Simulation summary

[r2SCAN] HfLiRbS₃ (Cmcm): volume = 22.8 Å³/atom
[r2SCAN] Co₂Fe₅ (I4/mmm): volume = 11.5 Å³/atom
[r2SCAN] AgAuHf (P4/mmm): volume = 18.4 Å³/atom
[r2SCAN] CoFeS3 (Cmc21): volume = 13.4 Å³/atom
[r2SCAN] CoIn₂Ni₂Sc₅ (P4/mbm): volume = 18.7 Å³/atom
[r2SCAN] TaIr2Zn (I4/mmm): volume = 14.8 Å³/atom
[r²SCAN+U] MoO₆Sr₂Ta (Fm-3m): volume = 13.3 Å³/atom
[r2SCAN] B₂HfNi₂ (I4/mmm): volume = 10.1 Å³/atom
[r2SCAN] B₁₀Ca₂Mn (Pbam): volume = 10.3 Å³/atom
[r2SCAN] Ca₃Co₈P₈Y (P4/mmm): volume = 13.9 Å³/atom
[r²SCAN+U] Fe₂K₉O₇ (P2₁3): volume = 18.2 Å³/atom
[r²SCAN+U+rVV10] Cl₆K₂TlV (P-1): volume = 28.5 Å³/atom
[r2SCAN] Ba₄CaO₁₂Sb₃ (Im-3m): volume = 14.8 Å³/atom
[r2SCAN] F₆Fr₂Rb₃ (C2/m): volume = 27.1 Å³/atom
[r2SCAN] BiRhSe (P2₁/c): volume = 22.0 Å³/atom
[r²SCAN+rVV10] C₉H₁₃ClN₂O₅ (P-1): volume = 9.0 Å³/atom
[r2SCAN] AlCaLa (C2/m): volume = 30.9 Å³/atom
[r2SCAN] BaGe₃K₄O₉ (C2): volume = 17.3 Å³/atom [expt.: volume 17.34 Å³/atom (diffraction)]
[r2SCAN] CaMgYZn (P4mm): volume = 26.3 Å³/atom
[r²SCAN+rVV10] BeSb₂Sn (I-42d): volume = 27.8 Å³/atom
[r2SCAN] La₇Ru₃ (Pnma): volume = 29.8 Å³/atom
[r2SCAN] C₃Ga₃Ta₄W₂ (C2/c): volume = 13.8 Å³/atom
[r²SCAN+U] Co₄Na₁₀O₉ (P-1): volume = 14.0 Å³/atom [expt.: volume 14.23 Å³/atom (diffraction)]
[r2SCAN] Nb₄Ti (Fmmm): volume = 17.9 Å³/atom